First-principles data

optB88-vdW predicts that a neutral Al-on-Au antisite (12-fold site) in Au4Ag3Al (P4/mmm) (32-atom cell) has a density of states N(E) averaged over approximately EF ± 0.4 eV of 0.273 states/eV per atom. DFT-r2SCAN predicts that tetragonal barium peroxide has a cell length a of 3.810 Å and a c-axis length of 6.856 Å. In the lab, it shows a = 3.78 Å (diffraction). DFT-HSE06 gives a neutral Pd(Pt) center in PdPtSi (Pnma, orthorhombic) (24 atoms per supercell) a density of states N(E) averaged over approximately EF ± 0.4 eV of 0.145 states/eV per atom. r2SCAN+D3(BJ) gives an isolated sheet of BiSc2SbTe6 (Cm, monoclinic) (2L) (remark: doubtful) a conduction band minimum below the vacuum level of 4.47 eV. DFT-PBEsol predicts that T′-lanthanum cuprate has a volume per atom of 14.0 Å^3/atom. Experiment gives La2CuO4 (Cmce) a volume of 13.63 Å³/atom (diffraction). DFT-r2SCAN predicts that a Gd(Th) center in ThCaRb2Se4 (P2/m, monoclinic) (1 of 4 replaced) has a substitution energy E_sub of 1.74 eV. SevenNet-0 (machine-learned potential) gives Sr2Ba5 (R-3m, rhombohedral) (remark: without LO-TO splitting) a highest Γ-point phonon frequency of 89 cm⁻¹. DFT-PBEsol predicts that Cu2Au13(110) surface (P-1, triclinic) (7.9 Å thick) has a density of states N(E) averaged over approximately EF ± 0.2 eV of 0.281 states/eV per atom. DFT-PBEsol gives a neutral V(Sn) center in a sheet of SnMgAt4 (36-atom supercell, referenced to the pure elements) an E_form of 1.87 eV. DFT-PBEsol gives a neutral V(Au) center in In4CuAu (P4/mmm, tetragonal) (24 atoms per supercell) a density of states N(E) averaged over approximately EF ± 0.4 eV of 0.357 states/eV per atom. HISS predicts that a Ge(Si) center in chalcopyrite zinc silicon phosphide (I-42d, tetragonal) (1 of 8 replaced) has a calculated widest DOS gap near the Fermi level EF of 2.285 eV and a calculated energy gap between occupied and unoccupied states of 2.285 eV. Measurements on undoped ZnSiP2 (I-42d) find a band gap of 2.13 eV (77 K, pseudodirect, possibly indirect or defect-related; E perpendicular to c, absorption). DFT-r2SCAN predicts that the (100) surface of BaAl2Sn2 (P4/nmm) (10.1 Å film) has a density of states N(E) averaged over approximately EF ± 0.2 eV of 0.347 states/eV per atom.